Calculated properties

formula & symmetry & system & method & remark & result & experimental value \\
\hline
Sc4CSb2 & I4/mmm & neutral Sc vacancy (VSc) (10-fold site), 35-atom cell, μi = μi(pure element) & SCAN+rVV10 & doubtful: it includes the strain energy of another functional's geometry & formation energy 1.44 eV & - \\
perovskite YTiO3 & - & - & r²SCAN & - & largest spin moment on one atom 0.713 μB & ordered moment = 0.77 μB (powder, for Ti, low temperature, neutron diffraction) \\
Zr2Ru12Si7 & P-6 & neutral Ru vacancy (VRu) (5-fold site), 42-atom cell, μi = μi(pure element) & PET-MAD-S 1.6 (machine-learned potential) & - & formation energy 1.73 eV & - \\
NbMoS3Se & Pm & - & r²SCAN+D3(BJ) & - & density of states within about 0.2 eV of the Fermi level 0.523 states/eV per atom & - \\
La4PdPtN4 & Cmmm & - & vdW-DF3-opt2 & - & bulk modulus 123 GPa & - \\
LaOs4As12 & Im-3 & neutral Os vacancy, 34-atom cell & r²SCAN & - & mean outward shift of the defect site's first shell of neighbours -0.014 Å; largest shift of a host atom 0.032 Å & - \\
orthorhombic perovskite CdSnO3 & - & - & r²SCAN+D3(BJ) & - & calculated widest gap near the Fermi level 1.618 eV; calculated gap between filled and empty levels 1.618 eV & band gap = 3.0 eV (powder) \\
CoPt2Ni9 & P-3m1 & - & PBEsol & - & energy of mixing from PtNi3 and CoNi3 in the Pm-3m structure 7.327 meV/atom; Poisson's ratio (Hill average) 0.309; longitudinal speed of sound in a polycrystal 5.615 km/s; transverse speed of sound in a polycrystal 2.954 km/s; elastic Debye temperature 438.5 K & - \\
ordered CdSe0.5S0.5 & Cmmm & - & HSE06 & - & energy of mixing from CdSe and CdS in the P42/mnm structure 2.774 meV/atom & - \\
Mg8PdAu2 & Immm & - & r²SCAN & - & formation energy -0.42 eV per atom & - \\
TiV2Sn & P42/mmc & neutral vanadium on the Ti site, 32 atoms per supercell & HSE06 & - & density of states within about 0.4 eV of the Fermi level 0.862 states/eV per atom & - \\
Ga2Al5P4As3 & P1 & neutral Al vacancy (VAl) (site 5 of 5), 28 atoms per supercell & PBEsol & - & mean outward shift of the defect site's first shell of neighbours -0.082 Å; largest shift of a host atom 0.163 Å & - \\
Ta3InB2 & P63/mmc & - & WC & - & density of states within about 0.4 eV of the Fermi level 0.295 states/eV per atom & - \\
Pt7Cu4 & P-1 & (010)-oriented surface, film 9.2 angstroms in thickness & rMS-RPBEl & doubtful: it includes the strain energy of another functional's geometry & surface energy 1.95 J/m² & - \\
LaRh6Si3Sb & P-6m2 & neutral Si vacancy (VSi), 33-atom cell, μi = μi(pure element) & HSE06 & doubtful: it includes the strain energy of another functional's geometry & formation energy 3.56 eV & - \\
HgZn3Se2Te2 & P3m1 & Mg substituting for Zn (next to 4 Se), 1 in 12 & PBEsol & - & substitution energy -1.21 eV & - \\